HfZrVN3 (space group No. 187)
functional: HSE
calculated VBM–CBM gap: 0.00 eV

Sc2S (space group No. 164)
functional: WC
calculated VBM–CBM gap: 0.00 eV

MgCdSTe (space group No. 160)
functional: GW (G0W0 from r2SCAN)
calculated VBM–CBM gap: 1.96 eV

Zr2N2O (space group I4/mmm)
functional: HSE
calculated VBM–CBM gap: 2.71 eV

zirconium disulfide (space group No. 186)
functional: vdW-DF-C09
calculated VBM–CBM gap: 0.63 eV
expt.: ZrS2 (P-3m1): band gap = 1.82 eV

InScGaB2N5 (space group No. 8)
functional: r²SCAN
calculated VBM–CBM gap: 1.86 eV

orthorhombic germanium monosulfide (space group No. 62), +1.5% shear strain between [010] and [100]
functional: rVV10
calculated VBM–CBM gap: 1.30 eV
expt.: unstrained GeS (Pnma): band gap = 1.77 eV (298 K)

CaMgAsCl (space group No. 166)
functional: rVV10
calculated VBM–CBM gap: 1.90 eV

wurtzite-stannite Cu2CdGeS4 (space group Pmn21)
functional: r²SCAN
calculated VBM–CBM gap: 0.81 eV
expt.: band gap = 2.04 eV (powder, external quantum efficiency edge)

KYSe2 (space group No. 12)
functional: HISS
calculated VBM–CBM gap: 3.30 eV

InAl3Sb4 (space group No. 215), at 3 GPa
functional: GW (G0W0 from HSE06)
calculated VBM–CBM gap: 1.59 eV

Cu2MnTiS2Se2 (space group No. 42)
functional: LDA+U
remark: not the ground state
calculated VBM–CBM gap: 0.80 eV

Zr6Al2GaN3 (space group No. 12)
functional: HSE
calculated VBM–CBM gap: 0.00 eV

Ti2Sn (space group No. 139), +2.4% shear strain between [001] and [100]
functional: WC
calculated VBM–CBM gap: 0.00 eV

BeZn2CdSe4 (space group No. 111)
functional: GW (G0W0 from PBE)
calculated VBM–CBM gap: 2.48 eV

TiZrGe (space group I4/mmm), on the lattice of TiVGe
functional: HSE
calculated VBM–CBM gap: 0.00 eV

In3AlAs4 (space group No. 6)
functional: GW (G0W0 from HSE06)
calculated VBM–CBM gap: 1.09 eV

Ta2NbAu (space group No. 123)
functional: PBEsol+DMFT
calculated VBM–CBM gap: 0.00 eV

Ga4AlN5 (space group No. 119)
functional: HSE
calculated VBM–CBM gap: 3.41 eV
expt.: Al0.2Ga0.8N (alloy, P63mc): optical gap = 3.88 eV (film, 298 K, n-type, on sapphire, transmission cut-off near 320 nm, optical transmission)

Hf2Nb2N3 (space group No. 44)
functional: HSE12
calculated VBM–CBM gap: 0.00 eV

In5N2PAs2 (space group No. 160), +0.8% biaxial strain in the (0001) plane
functional: HISS
calculated VBM–CBM gap: 0.00 eV

SnGeO4 (space group No. 47), +4.5% uniaxial strain along [100]
functional: GGA-PBEsol
calculated VBM–CBM gap: 0.41 eV

CaSnN2O8 (space group No. 12)
functional: PBEsol+D3(BJ)
calculated VBM–CBM gap: 2.82 eV

Hf7ZrO4 (space group No. 8)
functional: GGA-PBEsol
calculated VBM–CBM gap: 0.00 eV